GW (G₀W₀@PBEsol) run on Zn₃MgO₄ in Cm, ε_biax = +4.5% in the (001) plane finished: calculated band gap = 2.29 eV [experiment: Zn3MgO4 (alloy, P63mc): band gap 3.83 eV (film, optical absorption)]
DFT (LDA) run on Au₅Rb in P6/mmm, sheared by +3.6% between the [11̄00] and [112̄0] axes finished: calculated band gap = 0.00 eV
rSCAN run on CuPt in P4/mmm finished: calculated band gap = 0.00 eV
revTPSS run on In2CuO4 in I4/mmm finished: calculated band gap = 0.00 eV
DFT (LDA) run on ScB₄N₅ in R3m finished: calculated band gap = 1.24 eV
vdW-DF2 run on copper antimony disulfide in R3m, 8 GPa (remark: doubtful: it relaxed to a cell whose proportions differ from the given one's by over 8%) finished: calculated band gap = 0.00 eV [experiment: CuSbS2 (Pnma) at ambient pressure: band gap 1.5 eV]
DFT-PBEsol run on cubic ReO3 in Pm-3m, +1.5% biaxial strain in the (110) plane finished: calculated band gap = 0.00 eV [experiment: unstrained ReO3 (Pm-3m): band gap 0 eV (a metal, no gap)]
GW (G₀W₀@PBE) run on Al2PAs in R3m, at 3 GPa finished: calculated band gap = 1.99 eV
DFT (LDA) run on hafnium titanate in P4/mmm, in the unit cell of HfZrO₄ finished: calculated band gap = 1.23 eV [experiment: HfTiO4 (orthorhombic, Pbcn): optical gap 3.42 eV (film, as deposited, indirect allowed transition, XPS Hf:Ti 0.48:0.52, optical absorption)]
DFT-PBEsol run on ScInO₃ in C2/m, 5 GPa finished: calculated band gap = 3.01 eV
DFT-r2SCAN run on InAlO3 in I4/mcm finished: calculated band gap = 1.34 eV
DFT-PBE run on CuBSi in P6₃/mmc finished: calculated band gap = 0.00 eV
HSE06@PBE run on ZnCdGeSiO6 in R3 finished: calculated band gap = 4.21 eV
DFT-PBEsol run on Al₆NbW in P4/mmm finished: calculated band gap = 0.00 eV
rSCAN run on δ-titanium mononitride, [001] axis strained by +2%, remaining dimensions unchanged finished: calculated band gap = 0.00 eV [experiment: unstrained TiN (rock-salt (B1), Fm-3m): band gap 0 eV (a metal, no gap)]
DFT-r2SCAN run on MoNbTe₄, isolated sheet finished: calculated band gap = 0.00 eV